1. Sn2GeSi (Cm): LDA volume 21.9 Å³ per atom
2. tetragonal Mg₂Na₂PSb (P4mm): PET-MAD-S 1.6 (machine-learned potential) lowest optical phonon at the zone centre (negative if imaginary) 73.95 cm⁻¹
3. cubic ZnMn₃C (Pm-3m), +1.2% biaxial strain in the (110) plane: MS-B86bl net magnetic moment 1.92 μB per atom [measured: unstrained ZnMn3C (cubic perovskite, Pm-3m): saturation moment per atom = 0.942 μB (ferromagnetic cubic phase, extrapolated from 231 K)]
4. cubic gallium sesquioxide (Ia-3): r2SCAN density 6.264 g/cm³, mean distance to the nearest neighbour 1.938 Å, lattice constant a 9.264 Å, mean distance from the Ga site to its 6 nearest neighbours 1.997 Å [measured: Ga2O3 (Ia-3): a = 9.255 Å (film, X-ray diffraction); Ga2O3 (α, corundum, R-3c): density = 6.4666 g/cm³]
5. tetragonal MgBeSi₂P₄ (I-4): TASK mean electron effective mass 0.37 electron masses
6. trigonal Zr₃S₄Se₂ (P31m): r2SCAN+rVV10 (remark: doubtful: it includes the strain energy of another functional's geometry) formation energy -1.76 eV per atom
7. tetragonal AgPtW (P4/nmm), +1.2% biaxial strain in the (001) plane: PBEsol volume 15.9 Å³ per atom
8. cubic GaAlCr₆N₂ (Fm-3m): rMS-RPBEl density of states within about 0.2 eV of the Fermi level 0.916 states/eV per atom
9. tetragonal Al₃PtBa (I4mm), on the lattice of BaPtSi3: r2SCAN lowest optical phonon at the zone centre (negative if imaginary) 85.13 cm⁻¹
10. orthorhombic AuMgSr₂ (Amm2): PBEsol resistivity at 300 K 25.4 μΩ cm
11. Sn2Ge5C (Cmm2): OFR2 density of states within about 0.4 eV of the Fermi level 0.153 states/eV per atom
12. cubic SnCrMn₂ (F-43m): LDA (VWN) net magnetic moment 2.18 μB per atom
13. tetragonal Ru₂YAsSi (I4mm): MACE-MPA-0 (machine-learned potential) shear modulus (Hill average) 67.96 GPa, Young's modulus (Hill average) 174.0 GPa, elastic constant C11 217.9 GPa, elastic constant C12 81.18 GPa, elastic constant C13 89.69 GPa, elastic constant C33 230.1 GPa
14. tetragonal InK₃I₄ (I4/mmm), +2% uniaxial strain along [100]: r2SCAN energy relative to the unstrained cell 1.583 meV/atom, uniaxial stress, positive in tension 0.548 GPa
15. NiAuSn (I4/mmm): LDA (VWN) computed band gap 0.00 eV
16. cubic ZnIrHfMg (F-43m): BLYP (remark: without LO-TO splitting) highest zone-center phonon frequency 269 cm⁻¹
17. orthorhombic TiGeO₄ (C222₁): PBEsol computed band gap 4.04 eV
18. open-framework Si (Si24) (Cmcm), +1% biaxial strain in the (010) plane, other dimensions held: HSE06 computed band gap 1.04 eV [measured: unstrained Si (orthorhombic o-Si24 (CAS zeolite type), Cmcm): band gap = 1.3 eV (quasidirect, approximate)]
19. tetragonal CdMn₂Si (P4/mmm): HSE06 density of states within about 0.2 eV of the Fermi level 0.356 states/eV per atom, spin polarisation near the Fermi level -34.05 %, largest spin moment on one atom 4.263 μB
20. orthorhombic MnAuCsTe₂ (Cmme), on the lattice of CsAuHgTe2: LMBJ computed band gap 1.25 eV
21. monoclinic Al₄Se₃O₂ (C2/m): PBEsol (remark: without LO-TO splitting) highest zone-center phonon frequency 626 cm⁻¹
22. NiAg (R-3m): PBEsol volume 13.6 Å³ per atom
23. hexagonal AlAuZr (P6₃/mmc), -3% uniaxial strain along [11-20]: HSEsol volume 17.8 Å³ per atom
24. cubic IrWTa₂ (Fm-3m): HSE06 formation energy -0.40 eV per atom
25. BeZn3SeTeS2 (Pmm2): LDA formation energy -0.71 eV per atom
26. tetragonal AlNiRuTa (P4mm): MACE-MPA-0 (machine-learned potential) (remark: doubtful: it relaxed to a cell whose proportions differ from the given one's by over 8%) bulk modulus 205 GPa
27. rhombohedral Pt₂CdMgO₆ (R3), on the lattice of MgZnPt2O6: PBEsol lowest optical phonon at the zone centre (negative if imaginary) 111.1 cm⁻¹
28. cubic ZnSr₂SeO₆ (Fm-3m): HSE06 volume 11.6 Å³ per atom
29. tetragonal Ru₆WNbSi₄ (I4/mmm): MS0 density of states within about 0.4 eV of the Fermi level 0.446 states/eV per atom, energy of mixing from WRu3Si2 and NbRu3Si2 in the P4/mmm structure -2.513 meV/atom
30. orthorhombic perovskite potassium metaniobate, +2.25% shear strain between [001] and [100]: WC computed band gap 2.15 eV
31. orthorhombic Mo₄CaBaO₈ (Amm2): r2SCAN density 6.881 g/cm³, mean distance to the nearest neighbour 2.113 Å, lattice constant a 10.21 Å, lattice constant b 3.368 Å, lattice constant c 9.677 Å, mean distance from Ca to its 6 nearest neighbours 2.455 Å
32. orthorhombic MoTa₂CN₂ (Ama2): AM05 computed band gap 0.00 eV